Computed values

* trigonal Te [P3_121]: SCAN (remark: without LO-TO splitting) highest phonon wavenumber at q = 0 (without LO–TO splitting) 131 cm⁻¹ [lab value: highest zone-centre phonon 140 cm⁻¹ (trigonal, 300 K, Raman scattering)]
* Ba2BiTaS6 [Fm-3m]: PBEsol average volume per atom 26.0 Å³/atom